## hexagonal titanium monocarbide (space group P-6m2)
HSE06 hybrid DFT results
DOS within ~0.2 eV of EF: 0.105 states/eV per atom

## orthorhombic Mg4Bi2AsPO12 (space group Amm2), at 1.5 GPa
r2SCAN meta-GGA results
a: 5.325 angstrom
lattice parameter b: 7.818 angstrom
c lattice constant: 11.99 angstrom
mass density: 5.410 g/cm^3
mean distance to the closest neighbouring atom: 1.817 angstrom
longest center-to-vertex distance in the As coordination polyhedron: 1.688 angstrom

## tetragonal Hf2Cu2Si2AsP (space group P4mm)
DFT (PBEsol) results
lowest zone-center optical phonon frequency (negative if imaginary): 86.40 cm^-1
300 K lattice-scattering resistivity in the basal plane: 12.36 micro-ohm cm
phonon resistivity ρph parallel to c at room temperature: 41.95 micro-ohm cm
EPC constant λ: 0.171
electronic mean free path at room temperature: 19.21 nm

## Cs2Cd2SnTe4 (space group C2/m)
r²SCAN+SOC results
volume: 38.9 A^3/atom

## monoclinic InGa3As4 (space group Pm)
HSE06 hybrid DFT results
theoretical minimum direct band gap: 0.762 eV
measured: In0.25Ga0.75As (alloy, F-43m): band gap 1.18 eV (film, strained on GaAs, optical measurement)

## monoclinic AlCu (space group Cm)
r2SCAN meta-GGA results
EPC constant λ: 0.199
electronic mean free path at room temperature: 22.74 nm

## rhombohedral TaW2B6 (space group R-3m), -1.5% uniaxial strain along [11-20]
HISS results
lowest zone-center optical phonon frequency (negative if imaginary): 102.2 cm^-1

## hexagonal CsNaY2Se4 (space group P-6m2)
HSE06 hybrid DFT results
conduction-band effective mass: 0.49 mₑ

## monoclinic CuNiO2 (space group C2/m)
r²SCAN+rVV10 results
remark: doubtful
volume: 9.4 A^3/atom

## monoclinic magnesium antimonate (space group C2/m)
HSE06 hybrid DFT results
theoretical energy gap: 3.28 eV
measured: MgSb2O6 (P42/mnm): optical gap 4.3 eV (powder, optical)

## rhombohedral YInS2 (space group R-3m)
optB88-vdW results
remark: without LO-TO splitting
highest phonon wavenumber at q = 0 (without LO–TO splitting): 263 cm^-1

## CdHgZn2S4 (space group R3m), -4.5% uniaxial strain along [11-20]
PBEsol+U results
theoretical minimum direct band gap: 0.510 eV